crystal & space group & case & experiment & theory & remark & result \\
\hline
cobalt germanide Co5Ge3 & Cmmm & - & - & PBEsol & - & lattice constant a 6.465 Å; lattice constant b 7.506 Å; lattice constant c 3.690 Å; density 9.508 g/cm³; mean distance to the nearest neighbour 2.387 Å \\
cobalt iodide CoI3 & C2/m & -1.6% uniaxial strain along [010] & - & rev-vdW-DF2 & - & calculated band gap 0.52 eV \\
lutetium titanium nitride LuTi3N4 & P6_3/mmc & - & - & PBEsol & without LO-TO splitting & top optical phonon 622 cm-1 \\
In3GaPSb3 & Pm & - & - & r2SCAN & - & density 5.428 g/cm³; mean distance to the nearest neighbour 2.622 Å; lattice constant a 6.282 Å; lattice constant b 4.441 Å; lattice constant c 8.887 Å; β of the conventional cell 90.17 ° \\
Ba-Sr-La-In compound Ba5SrLa2In8 & I4/mmm & - & - & WC & - & density of states within about 0.4 eV of the Fermi level 0.728 states/eV per atom \\
bismuth tin oxide Bi4Sn3O12 & I4/mmm & - & - & r2SCAN & doubtful: it includes the strain energy of another functional's geometry & energy of formation -1.49 eV/atom \\
VSnS3Se & Ima2 & +1% biaxial strain in the (001) plane & - & r2SCAN & - & volume 22.6 Å³/atom \\
Ti-Rh-Al compound TiRh2Al & Fm-3m & - & - & TM & - & volume 14.0 Å³/atom \\
Ho-Mn compound HoMn2 & Fd-3m & - & - & PBEsol & - & energy of formation 0.16 eV/atom \\
MoFeGa & Imm2 & spins up-up-down & - & PBEsol & - & volume 12.8 Å³/atom \\
Ta-W-Ir compound TaW3Ir2 & Cmmm & - & - & optPBE-vdW & - & volume 16.1 Å³/atom \\
Hf-Co compound HfCo5 & F-43m & - & - & PBEsol & - & volume 12.0 Å³/atom \\
LaRu2GeSi & I4mm & - & - & PET-MAD-S 1.6 (machine-learned potential) & without LO-TO splitting & top optical phonon 343 cm-1 \\
TiCr2AlC2 & P63/mmc & at 20 GPa & - & OFR2 & - & net moment 0.19 μB/atom \\
cubic scandium dodecaboride & - & - & volume = 7.80 Å³/atom (diffraction) & r2SCAN & - & volume 7.8 Å³/atom \\
cadmium zirconate & R-3c & - & - & N12 & - & energy of formation -2.41 eV/atom \\